When ZrVNb2N4 in Pmm2, No. 25 is calculated with r²SCAN, the dimensionless electron–phonon coupling λel-ph is 0.649 and the electron mean free path (EMFP) at room temperature is 2.673 nm.

We ran PBEsol on Ti2CN in Cmc21, No. 36 (remark: doubtful) and found that its dimensionless electron–phonon coupling λel-ph is 1.174 and its electron mean free path (EMFP) at room temperature is 1.280 nm.

When Pt2RhZn in Pmm2, No. 25 is calculated with r²SCAN, the dimensionless electron–phonon coupling λel-ph is 0.739 and the electron mean free path (EMFP) at room temperature is 3.113 nm.

When Li2PtSb in F-43m, No. 216 is calculated with PBEsol, the dimensionless electron–phonon coupling λel-ph is 0.514 and the electron mean free path (EMFP) at room temperature is 7.513 nm.

When TaTi2N3 in Amm2, No. 38 is calculated with r²SCAN, the dimensionless electron–phonon coupling λel-ph is 0.918 and the electron mean free path (EMFP) at room temperature is 1.818 nm.

When C54 TiSi2 in Fddd is calculated with r²SCAN, the dimensionless electron–phonon coupling λel-ph is 0.298 and the electron mean free path (EMFP) at room temperature is 12.10 nm.

When B2 PdCu in Pm-3m, No. 221 is calculated with r²SCAN, the dimensionless electron–phonon coupling λel-ph is 0.100 and the electron mean free path (EMFP) at room temperature is 34.47 nm.

We ran r²SCAN on pyrite-type OsO2 and found that its dimensionless electron–phonon coupling λel-ph is 0.327 and its electron mean free path (EMFP) at room temperature is 7.994 nm.

We ran PBEsol on Ni2Si in Pmmn, No. 59 (lattice parameters set to Ni2Ge values) and found that its dimensionless electron–phonon coupling λel-ph is 0.233 and its electron mean free path (EMFP) at room temperature is 9.804 nm.

When Ba4Au in Pm-3m, No. 221 is calculated with r²SCAN (remark: doubtful), the dimensionless electron–phonon coupling λel-ph is 0.131 and the electron mean free path (EMFP) at room temperature is 12.08 nm.

We ran r²SCAN on YNi3ZnAl in P2/m, No. 10 and found that its dimensionless electron–phonon coupling λel-ph is 0.279 and its electron mean free path (EMFP) at room temperature is 8.744 nm.

We ran PBEsol on V2AlC MAX phase in P63/mmc, No. 194 (-1.5% (10-10) biaxial strain) and found that its dimensionless electron–phonon coupling λel-ph is 0.257 and its electron mean free path (EMFP) at room temperature is 8.650 nm.

When PdAl in Pm-3m, No. 221 (lattice parameters set to PdCu values) is calculated with r²SCAN, the dimensionless electron–phonon coupling λel-ph is 0.358 and the electron mean free path (EMFP) at room temperature is 18.47 nm.

When RhCu7 in Fm-3m, No. 225 is calculated with r²SCAN, the dimensionless electron–phonon coupling λel-ph is 0.147 and the electron mean free path (EMFP) at room temperature is 17.96 nm.

We ran r²SCAN on PtAl7 in C2/m and found that its dimensionless electron–phonon coupling λel-ph is 0.438 and its electron mean free path (EMFP) at room temperature is 10.59 nm.

We ran PBEsol on TaTiGe2Si2 in C2 (on the lattice of ZrTiGe2Si2) and found that its dimensionless electron–phonon coupling λel-ph is 0.366 and its electron mean free path (EMFP) at room temperature is 10.24 nm.

When PtNiSi in P3m1, No. 156 (under uniaxial strain of +2.4% in the [1-100] direction) is calculated with r²SCAN, the dimensionless electron–phonon coupling λel-ph is 0.250 and the electron mean free path (EMFP) at room temperature is 11.96 nm.

We ran r²SCAN on Ta2WIr in Fm-3m, No. 225 and found that its dimensionless electron–phonon coupling λel-ph is 0.750 and its electron mean free path (EMFP) at room temperature is 3.499 nm.

We ran r²SCAN on HfNbNi in Ima2, No. 46 and found that its dimensionless electron–phonon coupling λel-ph is 0.672 and its electron mean free path (EMFP) at room temperature is 2.135 nm.

When NiAl3 in Cmcm is calculated with PBEsol, the dimensionless electron–phonon coupling λel-ph is 0.279 and the electron mean free path (EMFP) at room temperature is 15.43 nm.

In the lab, unstrained Mo (Im-3m) shows an electron–phonon coupling constant of 0.41 (by McMillan's formula, inverted McMillan formula from Tc and the Debye temperature). We ran r²SCAN on bcc Mo (under biaxial strain of +1.6% in the (110) plane, other dimensions fixed) and found that its dimensionless electron–phonon coupling λel-ph is 0.441 and its electron mean free path (EMFP) at room temperature is 12.23 nm.

When A15 Mo3Pt is calculated with PBEsol (remark: doubtful), the dimensionless electron–phonon coupling λel-ph is 1.268 and the electron mean free path (EMFP) at room temperature is 1.450 nm.

We ran PBEsol on HfTa3CN3 in Pm-3m (remark: doubtful) and found that its dimensionless electron–phonon coupling λel-ph is 2.083 and its electron mean free path (EMFP) at room temperature is 1.805 nm.

When CaAl2La in Fm-3m is calculated with r²SCAN (remark: doubtful: two programs disagree under PBEsol), the dimensionless electron–phonon coupling λel-ph is 0.747.

When Rh3Ag in Cmmm, No. 65 is calculated with r²SCAN, the dimensionless electron–phonon coupling λel-ph is 0.543 and the electron mean free path (EMFP) at room temperature is 3.378 nm.

We ran r²SCAN on MgTiCuPt in F-43m and found that its dimensionless electron–phonon coupling λel-ph is 0.523 and its electron mean free path (EMFP) at room temperature is 2.922 nm.

When TiAg2Al3 in Pm, No. 6 is calculated with r²SCAN, the dimensionless electron–phonon coupling λel-ph is 0.285 and the electron mean free path (EMFP) at room temperature is 10.78 nm.

We ran r²SCAN on WCuAl in Imma, No. 74 (lattice parameters set to TaCuAl values) and found that its dimensionless electron–phonon coupling λel-ph is 0.346 and its electron mean free path (EMFP) at room temperature is 6.178 nm.

We ran r²SCAN on NbTiSi4 in Amm2, No. 38 and found that its dimensionless electron–phonon coupling λel-ph is 0.463 and its electron mean free path (EMFP) at room temperature is 5.482 nm.

We ran PBEsol on V3Ag in Cmmm (on the lattice of V3Zn) and found that its dimensionless electron–phonon coupling λel-ph is 0.586 and its electron mean free path (EMFP) at room temperature is 3.980 nm.

We ran r²SCAN on La2GaSn in Amm2 (on the lattice of Sr2GaSn) and found that its dimensionless electron–phonon coupling λel-ph is 0.529 and its electron mean free path (EMFP) at room temperature is 2.103 nm.

We ran r²SCAN on Hf3ZrCN3 in Immm, No. 71 and found that its dimensionless electron–phonon coupling λel-ph is 0.543 and its electron mean free path (EMFP) at room temperature is 7.681 nm.